Calculated properties

Q: What does DFT (PBEsol) give for Ca<sub>2</sub>GeS<sub>4</sub> (Fddd)?
A: The B<sub>0</sub> is 49 GPa.

Q: What does GW (G₀W₀@r2SCAN) give for AgBO2 (I-42d)?
A: The calculated bandgap is 2.9 eV.

Q: What does r2SCAN meta-GGA give for a neutral strontium-on-manganese antisite in Sr<sub>2</sub>MnS<sub>2</sub>F<sub>2</sub> (P-4m2) (28-atom cell, from the pure elements) (remark: doubtful: it includes the strain energy of another functional's geometry)?
A: The energy of formation is -0.1 eV.

Task: estimate the DFT (PBEsol) result for CaRhBi (Pnma).
Answer: D(E) averaged from about 0.4 eV below to about 0.4 eV above E<sub>F</sub> 0.600 states/eV per atom

Q: What does DFT (PBEsol) give for ZrTi<sub>2</sub>C<sub>3</sub> (1 0 0) (I4/mmm) (9.4 Å film)?
A: The surface energy is 3.5 J/m².

Q: What does HSE06 hybrid DFT give for Be<sub>2</sub>SnGeP<sub>4</sub> (1 0 0) (I-4) (5.3 Å film) (remark: doubtful: the cells may differ in a second way, such as a distortion that only some of them made, so their differences needn't come from the stated change)?
A: The ionization potential (IP) is 5.1 eV.

Q: What does HSE06 hybrid DFT give for ordered PbSe<sub>0.5</sub>Te<sub>0.5</sub> (Pmn2<sub>1</sub>)?
A: The mean atomic volume is 32 Å³/atom.

Q: What does MACE-MPA-0 (machine-learned potential) give for an iron-on-nickel substitution in HfNiP (P-6m2) (1 in 12)?
A: The substitution energy is 0.7 eV.

Task: estimate the DFT (PBEsol) result for a selenium-on-chlorine substitution in KClF<sub>2</sub> (R-3m) (1 in 8).
Answer: calculated largest gap near E<sub>F</sub> 1.591 eV and calculated gap between the highest occupied and lowest unoccupied levels 0.000 eV

Q: What does PBEsol+DMFT give for Ti<sub>2</sub>Pt<sub>2</sub>In (1 0 0) (P4/mbm) (3.7 Å film)?
A: The largest screened d-shell local moment in the paramagnetic phase is 0.369 μ_B, the max. d-shell μ<sub>inst</sub> is 1.611 μ_B and the quasiparticle mass renormalisation is 1.296.

Q: What does r2SCAN meta-GGA give for IrB (1 0 0) (P4/nmm) (17.1 Å film)?
A: The calculated bandgap is 0.0 eV.

Task: estimate the AM05 result for a neutral Sn-on-Nb antisite in NbNi2Sn (Fm-3m) (32-atom cell) (remark: doubtful).
Answer: D(E) averaged from about 0.4 eV below to about 0.4 eV above E<sub>F</sub> 0.665 states/eV per atom

Task: estimate the HSE06 hybrid DFT result for a neutral Ni vacancy in La2Ni2Sn (P4/mbm) (30-atom cell, from the pure elements) (remark: doubtful: it includes the strain energy of another functional's geometry).
Answer: energy of formation 0.3 eV

Task: estimate the DFT-LDA result for a (110) film of Ni3InAl2 (about 8 Å thick (on the ordered crystal's own axes)).
Answer: D(E) averaged from about 0.2 eV below to about 0.2 eV above E<sub>F</sub> 0.486 states/eV per atom

Task: estimate the HSE06+D3(BJ) result for rhombohedral Bi<sub>2</sub>Se<sub>3</sub>.
Answer: calculated largest gap near E<sub>F</sub> 0.838 eV and calculated gap between the highest occupied and lowest unoccupied levels 0.838 eV
As measured, Bi2Se3 (R-3m) has a band gap of 0.35 eV (rhombohedral alpha).

Q: What does DFT (PBEsol) give for a (10-10) slab of Hf<sub>2</sub>Ni<sub>4</sub>ZnIn (about 7 Å thick, with Pd for the outermost Ni)?
A: The D(E) averaged from about 0.2 eV below to about 0.2 eV above E<sub>F</sub> is 0.723 states/eV per atom.

Q: What does HSE12 give for YNiGa (Pnma)?
A: The D(E) averaged from about 0.4 eV below to about 0.4 eV above E<sub>F</sub> is 0.459 states/eV per atom.

Q: What does HSE12 give for the (110) surface of Hf3CuC (Cmcm) (9.5 Å film) (remark: doubtful: it includes the strain energy of another functional's geometry)?
A: The surface energy is 2.5 J/m².

Task: estimate the AM05 result for A15 Ti3Ir (Pm-3n).
Answer: D(E) averaged from about 0.4 eV below to about 0.4 eV above E<sub>F</sub> 1.334 states/eV per atom

Q: What does TM give for a neutral silicon-on-zinc antisite (next to 8 Sc and 6 Zn) in Sc<sub>4</sub>Zn<sub>3</sub>Si (R-3m) (32-atom cell)?
A: The D(E) averaged from about 0.4 eV below to about 0.4 eV above E<sub>F</sub> is 0.620 states/eV per atom.

Q: What does DFT (PBEsol) give for KO<sub>3</sub>I (0 1 0) (P2<sub>1</sub>/m) (6.4 Å film)?
A: The calculated direct band gap is 4.135 eV.
Experimentally, bulk KO3I (P1) has an optical gap of 4.02 eV (single crystal, 298 K, optical absorption edge).

Q: What does HSE06 hybrid DFT give for a neutral fluorine-site vacancy in WPO<sub>4</sub>F (C2/c) (28-atom cell)?
A: The D(E) averaged from about 0.4 eV below to about 0.4 eV above E<sub>F</sub> is 0.185 states/eV per atom.

Q: What does HSE06 hybrid DFT give for KTlSe<sub>2</sub> (1 0 0) (I4/mcm) (12.0 Å film)?
A: The average nearest-neighbor distance is 2.867 angstrom, the extent of the slab's atomic coordinates along the surface normal is 11.06 angstrom and the smallest interatomic separation is 2.662 angstrom.

Task: estimate the r2SCAN meta-GGA result for a neutral copper-site vacancy (next to 1 Au, 1 Cu and 6 Sn) in AuCuSn<sub>2</sub> (P-3m1) (36-atom cell).
Answer: D(E) averaged from about 0.4 eV below to about 0.4 eV above E<sub>F</sub> 0.334 states/eV per atom

Q: What does AM05 give for AuZn<sub>5</sub> (0 1 0) (P2<sub>1</sub>/m) (16.0 Å film) (remark: doubtful: it includes the strain energy of another functional's geometry)?
A: The surface energy is 1.6 J/m².

Q: What does optB88-vdW give for BaRh4Sn6 (I-42m)?
A: The D(E) averaged from about 0.4 eV below to about 0.4 eV above E<sub>F</sub> is 0.335 states/eV per atom.

Q: What does HSE06 hybrid DFT give for a neutral sulfur-site vacancy (site 4 of 4) in Sc<sub>5</sub>S<sub>7</sub> (C2/m) (36-atom cell)?
A: The D(E) averaged from about 0.4 eV below to about 0.4 eV above E<sub>F</sub> is 0.202 states/eV per atom.

Q: What does HSE06 hybrid DFT give for YLu<sub>5</sub>Ru<sub>4</sub>Ni<sub>2</sub> (I4/mmm)?
A: The formation energy is -0.5 eV per atom.

Task: estimate the PET-MAD-S 1.6 (machine-learned potential) result for Ba<sub>4</sub>SnSi<sub>2</sub>Ge<sub>9</sub> (Cm).
Answer: transverse elastic wave velocity in the polycrystal 2.100 km/s and Debye temperature from elastic constants 234.3 K

Q: What does GAM give for a niobium-on-hafnium substitution in YHfIr<sub>2</sub> (P4/mmm) (1 in 8)?
A: The substitution energy is 1.3 eV.

Task: estimate the B1WC result for ZnSe (P4<sub>2</sub>/mnm) (remark: doubtful: the k-mesh, or the interpolation on it, may be too coarse).
Answer: reflectivity at 589 nm 19.85 %, RI at 589 nm 2.607 and extinction coefficient at 589 nm 0.000
In the lab, ZnSe (F-43m) shows a refractive index of 2.66 (at 588 nm).

Q: What does r2SCAN+rVV10 give for a neutral As vacancy (site 6 of 6) in In2Ga5As6Sb (Imm2) (28-atom cell, from the pure elements) (remark: doubtful: it includes the strain energy of another functional's geometry)?
A: The energy of formation is 3.1 eV.